First-principles data

As2ScB3N6 (P3m1) by PBE+D3(BJ) -> density of states within about 0.4 eV of the Fermi level 0.251 states/eV per atom
VTi2HfO8 (Pm) by DFT-LDA (remark: doubtful: it includes the strain energy of another functional's geometry) -> energy of formation -3.33 eV per atom
zinc-blende GaP (F-43m), (001) biaxial strain, ε = -1.2% by GFN1-xTB (tight binding) -> energy relative to the unstrained cell 2.212 meV/atom, mean in-plane stress, positive in tension -1.343 GPa
Nb2Pd3Se8 (Pbam), (010) biaxial strain, ε = -3.6% by DFT (PBE) -> longest distance from Se to its first shell of neighbours 2.646 Å, strain normal to the (010) plane 2.182 %
ordered InAs0.5Sb0.5 (R-3m), biaxially strained by +2% in the (10-10) plane, cell otherwise fixed by DFT (PBE) -> calculated band gap 0.00 eV [experimental value: InAs0.5Sb0.5 (alloy, zinc blende, F-43m): band gap 0.11 eV (film, 5 K, magneto-infrared transmission)]
ordered Si0.5Ge0.5 (P6_3/mmc) by DFT (PBEsol) -> energy of formation 0.29 eV per atom
FeCo (Pm-3m), on the lattice of FePd by DFT-LDA (remark: doubtful) -> density of states within about 0.2 eV of the Fermi level 0.727 states/eV per atom, spin polarisation near the Fermi level -55.32 %
GaAlSeS (P3m1), -1.2% biaxial strain in the (0001) plane by GW (G₀W₀@PBE) -> calculated smallest direct gap 3.075 eV
ordered Ta0.5Nb0.5N (Cm) by r2SCAN meta-GGA -> mean distance from the N site to its 6 nearest neighbours 2.233 Å
ZrMnIn2Te4 (I-42m) by DFT (PBEsol) -> energy of formation -0.27 eV per atom
Hf3GeO8 (P-4m2), at 12 GPa by MACE-MPA-0 (machine-learned potential) -> volume 10.4 Å³ per atom
Zn3Cd3S5Se (Cm) by DFT (PBEsol) -> calculated band gap 1.22 eV